Simulation summary

We ran DFT (PBEsol) on SrCo<sub>2</sub>Ga<sub>5</sub> (space group Immm) (remark: without LO-TO splitting) and found that its highest Γ-point phonon frequency is 334 1/cm.
When Ag2CuTiSe4 (space group I-4) is calculated with DFT (PBEsol), the average DOS within approximately ±0.2 eV of the Fermi level is 0.757 states/eV per atom.
In experiments on unstrained GaAs (F-43m), the volume is 22.59 Å³/atom (diffraction). We ran r2SCAN meta-GGA on SC16 GaAs (space group Pa-3) (+1.6% biaxial strain in the (001) plane) and found that its volume per atom is 21.6 Å³ per atom.
When GaBN<sub>2</sub> (space group R3m) is calculated with DSH, the calculated min. direct gap is 5.316 eV.
When CeRhCoSnSi (space group Imm2) is calculated with DFT (PBEsol), the average DOS within approximately ±0.2 eV of the Fermi level is 1.530 states/eV per atom and the max. atomic spin moment m<sub>s</sub> is 0.001 μ_B.
We ran MACE-MPA-0 (machine-learned potential) on Mg5Co6Al (space group Immm) and found that its incompressibility is 87 GPa.
We ran DFT (PBEsol) on Sc4SbS2 (space group Cmcm) and found that its incompressibility is 94 GPa.
When Cu3Al (space group P63/mmc) (-0.75% biaxial strain in the (10-10) plane) is calculated with r2SCAN meta-GGA, the average DOS within approximately ±0.2 eV of the Fermi level is 0.298 states/eV per atom, the ΔE vs. the undeformed cell is 0.969 meV per atom and the mean in-plane stress σ<sub>∥</sub> (positive = tensile) is -1.670 GPa.
When cinnabar-type mercury selenide (+2.4% shear deformation between [11-20] and [1-100]) is calculated with G0W0+BSE, the median optical transition energy E<sub>med</sub> is 3.986 eV.
When NbW<sub>2</sub>Re<sub>4</sub> (space group I4mm) is calculated with WC, the calculated E<sub>g</sub> is 0.00 eV.
We ran DFT (PBEsol) on Ba<sub>4</sub>ZrTaRu<sub>2</sub>O<sub>12</sub> (space group R-3m) (+1% (0001) biaxial strain) and found that its magnetic moment per atom is 0.15 Bohr magnetons per atom.
When Ta3Co5 (space group Cmmm) (-1.2% uniaxial strain along [010]) is calculated with EAM (force field) (remark: doubtful: it relaxed to a cell whose proportions differ from the given one's by over 8%), the ΔE vs. the undeformed cell is 0.540 meV per atom and the uniaxial stress σ (positive in tension) is -1.105 GPa.
We ran PBEsol+SOC on Sr<sub>2</sub>Au<sub>6</sub>In (space group Fm-3m) (at 2 GPa) and found that its average DOS within approximately ±0.2 eV of the Fermi level is 0.277 states/eV per atom.
We ran PET-OMAD-S (machine-learned potential) on PbSi<sub>5</sub>CGe<sub>5</sub> (space group P3m1) (remark: doubtful: it relaxed to a cell whose proportions differ from the given one's by over 8%; without LO-TO splitting) and found that its highest Γ-point phonon frequency is 720 1/cm.
When Li<sub>2</sub>Ge<sub>2</sub>Se<sub>3</sub> (space group C2/m) is calculated with PET-MAD-S 1.6 (machine-learned potential) (remark: without LO-TO splitting), the highest Γ-point phonon frequency is 398 1/cm.
When Ga2Al2B3As7 (space group R3m) is calculated with HSE06 hybrid DFT, the calculated min. direct gap is 0.949 eV.
When LaCo<sub>2</sub>Zn<sub>2</sub> (space group I4/mmm) is calculated with PBEsol+SOC, the average DOS within approximately ±0.2 eV of the Fermi level is 0.734 states/eV per atom.
When Ce<sub>3</sub>Ni<sub>2</sub>B<sub>2</sub>N<sub>3</sub> (space group I4/mmm) (-0.5% (001) biaxial strain) is calculated with SOGGA11, the average DOS within approximately ±0.2 eV of the Fermi level is 1.045 states/eV per atom.
When BaSrZr<sub>2</sub>O<sub>6</sub> (space group Imm2) (under uniaxial strain of +2% in the [100] direction, other dimensions fixed) is calculated with AM05 (remark: doubtful), the directionally averaged hole effective mass (harmonic mean) is 2.347 m_0.
When Gd<sub>3</sub>Se<sub>2</sub>F<sub>4</sub> (space group I4/mmm) is calculated with SevenNet-0 (machine-learned potential), the lowest zone-center optical phonon frequency (negative if imaginary) is 44.12 1/cm.
When CN (space group Pnnm) is calculated with TASK (remark: doubtful: the k-points may have missed a band edge, or a crossing of bands), the conduction-band effective mass is 0.84 m_0.
We ran GLLB-SC on anti-Ruddlesden–Popper Ca<sub>4</sub>Bi<sub>2</sub>O and found that its calculated min. direct gap is 2.284 eV.
When PdNi<sub>2</sub>Zn (space group P4/mmm) is calculated with LDA (VWN), the magnetic moment per atom is 0.24 Bohr magnetons per atom.
We ran optB88-vdW on HfMoZr4N6 (space group Pm) (+2.4% uniaxial strain along [001]) and found that its average DOS within approximately ±0.4 eV of the Fermi level is 0.334 states/eV per atom.
We ran DFT-LDA on C<sub>4</sub>H<sub>7</sub>BrINTe<sub>2</sub> (space group Cc) and found that its calculated E<sub>g</sub> is 1.72 eV.
When MnRu<sub>2</sub>Li (space group Fm-3m) is calculated with r2SCAN meta-GGA (remark: not the ground state; doubtful), the E<sub>form</sub> is 0.17 eV atom⁻¹.
When Pb4MnSe2Te3 (space group I4mm) is calculated with PBEsol+DMFT (remark: not the ground state), the largest long-lived d-shell local moment in the paramagnetic state is 4.852 μ_B and the maximum equal-time d-shell moment is 4.868 μ_B.
We ran r2SCAN meta-GGA on HfZr2Ni4Ge4 (space group Immm) and found that its unit-cell parameter a is 3.913 angstrom, its lattice constant b is 6.477 angstrom, its lattice parameter c is 12.92 angstrom, its density ρ is 8.988 g/cm3, its mean nearest-neighbour distance is 2.493 angstrom and its minimum first-shell coordination distance d<sub>min</sub> of Hf is 2.749 angstrom.
We ran r²SCAN+D3(BJ) on Sr<sub>2</sub>NiO<sub>2</sub>Br<sub>2</sub> (space group I4/mmm) (ferromagnetic (110) sheets with alternating magnetization) and found that its magnetic moment per atom is 0.00 Bohr magnetons per atom.
When Nb<sub>2</sub>Ag (space group P4/nmm) is calculated with r2SCAN meta-GGA, the E<sub>form</sub> is 0.13 eV atom⁻¹.
When C4H12I4N2 (space group P-1) (at 3 GPa) is calculated with HSE06+D3 (remark: doubtful), the conduction-band effective mass is 1.17 m_0.
When SiSn (space group P63mc) is calculated with HSE06 hybrid DFT, the calculated E<sub>g</sub> is 1.03 eV.